Computed values

NbSb2S2 (No. 187) by r2SCAN, from the optical spectrum => intraband plasma energy ħω_p 6.30 eV
Na4Mg5Se5Cl4 (No. 139) by r2SCAN, of the electrons alone, at long wavelengths => optical refractive index 2.011, optical birefringence 0.175
Pt2CuB (No. 63) by r²SCAN => net magnetization 0.00 μB per atom
La2SnPo (No. 166), no spin by r²SCAN => mean atomic volume 36.9 Å3/atom
CaICl3 (No. 10) by r2SCAN+rVV10 => ΔH_f -1.69 eV per atom
Li2FeInO4 (Pm) by r²SCAN => net magnetization 0.00 μB per atom
V2Pd2Ga (No. 139) by PBE => mean atomic volume 14.4 Å3/atom
O4-LiCoO2 (P63mc) by r²SCAN => mass density 4.90 g/cm^3, energy above the convex hull of competing phases 40 meV atom⁻¹, E_coh 4.71 eV per atom [experimental value: LiCoO2 (R-3m): density 5.03 g/cm³]
BeZn2P2 (No. 122) by HSE06 => mean atomic volume 16.8 Å3/atom
NiF3 (No. 15) by r2SCAN+U => maximum atomic magnetic moment μ_max 1.00 μ_B, μ_0M_s 0.27 T, Fermi-level spin polarization magnitude 100 %
RaAc2Te3S3 (No. 59) by r2SCAN+rVV10 => ΔH_f -1.90 eV per atom
Ni3CdInS2 (No. 166) by r²SCAN => mass density 6.88 g/cm^3, energy above the convex hull of competing phases 18 meV atom⁻¹, E_coh 3.79 eV per atom, D(E_F) 0.40 per eV per atom
SnBrF (No. 129) by HSE06+D3 => net magnetization 0.00 μB per atom
La2Zn (No. 62) by r²SCAN => mass density 6.45 g/cm^3, E_coh 3.35 eV per atom, D(E_F) 0.645 per eV per atom
Hg2IF3 (No. 156) by r2SCAN+D4 => net magnetization 0.00 μB per atom
Pd3ZnIn2 (No. 164), compare: mixture by RPBE => GGA-RPBE atomic volume 17.42 Å3/atom, RPBE formation energy -0.477 eV per atom
B5C2N5 (No. 156) by time-dependent LDA => energy loss at the strongest EEL peak by time-dependent density functional theory 33.7 eV
CaNb2As2P (No. 164) by PBE, from the Fermi surface => ⟨ħω_p⟩ 2.98 eV
HgTaO3 (No. 162) by DD-RSH-CAM with spin-orbit coupling => calculated smallest vertical gap relative to the band gap E_g, both from DD-RSH-CAM 0.13 eV
RuIrB4 (Pmm2) by r²SCAN => logarithmic average phonon frequency ω_log in r2SCAN 7.3 meV, λ_L (clean limit, r2SCAN) 91 nm, r2SCAN superconducting coherence length in the clean limit 4 nm, relative spread of the superconducting gap Δ_k across the Fermi surface in r2SCAN 24 %, λ_ep⟨(ħω)²⟩ with the r²SCAN functional 1782 meV²
NaAuTe (No. 63) by r2SCAN, of the electrons alone, at long wavelengths => optical refractive index 2.509, optical birefringence 0.581
BaTiO3 (P4bm) by r²SCAN (remark: without LO-TO splitting) => highest phonon wavenumber at q = 0 (without LO–TO splitting) 741 cm^-1 [experimental value: BaTiO3 (P4mm): highest zone-centre phonon 519 cm⁻¹ (polycrystal, Raman)]
NaAsS2 (No. 15) by r2SCAN, of the electrons alone, at long wavelengths => optical birefringence 1.039
SrCd2P2 (No. 164) by r²SCAN => highest hole effective mass in any crystal direction 0.71 m₀, VB1–VB2 splitting at the VBM 0.00 eV, smallest splitting between the lowest and next conduction bands near the conduction band minimum 0.06 eV, minimum splitting between the top two valence bands near the VBM 0.00 eV, energy separation between the CBM and the opposite-spin conduction band edge 0.00 eV, magnitude of the exchange splitting of the valence band edge 0.00 eV
CsV3O6(SeO3)2 (No. 173) by r²SCAN => ΔH_f -1.96 eV per atom
Ag9Cu8Ga21O36 (P-3m1) by r²SCAN => mean atomic volume 11.6 Å3/atom
Na2Sr2Ti4VSi2O16(PO4) (No. 1) by r²SCAN => K_0 104 GPa
K4CaZnSe4 (I222) by r²SCAN => ΔH_f -1.42 eV per atom
LuAgCd2Se4 (P3m1), temperature: 300, bands: hse06, carriers: electrons, doping: 19 by strained cells' stresses (r2SCAN+rVV10) => longitudinal elastic constant c_l (input to AMSET) 77 GPa
CaPt3P (No. 99) by r²SCAN => mass density 12.48 g/cm^3, E_coh 5.47 eV per atom, D(E_F) 0.50 per eV per atom
Y4H5 (P-42m) by r²SCAN => mean atomic volume 15.7 Å3/atom
Ba2PdThO6 (No. 225) by HSE06 => calculated electronic band gap 3.66 eV